Q: What does PET-MAD-S 1.6 (machine-learned potential) give for tetragonal Al<sub>2</sub>BAs<sub>3</sub> [I-4m2] ((110) plane strained biaxially by -1%)?
A: The strain energy E<sub>s</sub> is 2.038 meV per atom and the mean biaxial stress (tension positive) is -1.603 GPa.

Task: estimate the DFT-PBEsol result for trigonal Al<sub>2</sub>Mo<sub>3</sub>TiC<sub>2</sub> [P3m1].
Answer: lowest zone-centre optic mode frequency (negative when imaginary) 84.88 cm-1, e-ph resistivity at 300 K (I ∥ ab) 13.48 μΩ cm, phonon-limited electrical resistivity ρ<sub>c</sub> at 300 K 194.8 μΩ cm, electron-phonon coupling parameter 0.277 and electronic mean free path at T = 300 K 8.434 nm

Q: What does DFT-PBEsol give for CdHgSe2 [P3m1]?
A: The B<sub>0</sub> is 52 GPa.

Q: What does DFT-PBEsol give for tetragonal VWGe<sub>2</sub>Si<sub>2</sub> [P4/mmm]?
A: The cell volume per atom is 13.7 Å³ per atom.

Task: estimate the PBEsol+D3(BJ) result for T2-Al<sub>2</sub>MgC<sub>2</sub> (uniaxial [11-20] strain of -1%) (remark: doubtful).
Answer: harmonic mean of the directional hole effective masses 0.607 m₀

Q: What does DFT-PBEsol give for cubic zinc telluride (at a pressure of 1 GPa)?
A: The cell volume per atom is 27.4 Å³ per atom.
In experiments on ZnTe (F-43m) at ambient pressure, the volume is 28.22 Å³/atom (diffraction).

Task: estimate the DFT-PBEsol result for silver subfluoride (Ag2F) [P-3m1] (-1% uniaxial strain along [1-100]).
Answer: unit cell dimension a 2.925 Å, unit-cell edge length c 5.755 Å, calculated density 9.070 g/cm^3, ⟨d<sub>NN</sub>⟩ 2.453 Å, minimum distance from F to its nearest neighbors 2.453 Å and longest F bond length in the first coordination shell 2.454 Å
In the lab, unstrained Ag2F (P-3m1) shows a density of 8.78 g/cm³ (calculated from crystal structure, X-ray density). In the lab, unstrained Ag2F (anti-CdI2 type, P-3m1) shows a = 2.996 Å.

Q: What does DFT-PBE give for rocksalt scandium arsenide [Fm-3m] (at a pressure of 15 GPa) (remark: without LO-TO splitting)?
A: The maximum zone-center phonon frequency (no LO-TO splitting) is 300 cm-1.